Simulation summary

zinc-blende BeSe (F-43m), at 5 GPa; DFT (LDA); atomic volume 15.6 Å^3/atom
SnOS (P2_13); DFT-PBEsol (remark: doubtful: the gap is so narrow that the bands may be inverted); effective mass of electrons 0.07 m0
CrB-type calcium monosilicide, +1.6% equibiaxial strain in (001); PBE+D3; near-Fermi-level density of states (DOS, window half-width ≈ 0.2 eV) 0.434 states/eV per atom; average vF 4.005 10⁵ m/s; total energy per atom referenced to zero strain 4.455 meV atom⁻¹; average in-plane stress (tensile positive) 1.846 GPa
GaBAs2 (P-4m2), +2% biaxial strain in the (001) plane, other dimensions held; DFT-PBEsol; total energy per atom referenced to zero strain 9.117 meV atom⁻¹; average in-plane stress (tensile positive) 4.041 GPa
MoTiN2 (P-6m2); DFT-PBEsol; near-Fermi-level density of states (DOS, window half-width ≈ 0.2 eV) 0.578 states/eV per atom; average vF 2.717 10⁵ m/s; Voigt–Reuss–Hill shear modulus 170.0 GPa; E_Hill 435.2 GPa; C11 574.3 GPa; C12 224.7 GPa
CuAu-ordered In0.5Ga0.5P, +1% equibiaxial strain in (001); DFT-PBE; effective mass of electrons 0.08 m0 [experiment: In0.5Ga0.5P (alloy, F-43m): electron mass = 0.092 m_e (film, optically detected cyclotron resonance)]
RuTi2C2N (P-3m1); DFT (r2SCAN) (remark: without LO-TO splitting); top zone-centre optical mode 633 cm-1
MoW2 (P-3m1); DFT-PBE; calculated VBM–CBM gap 0.00 eV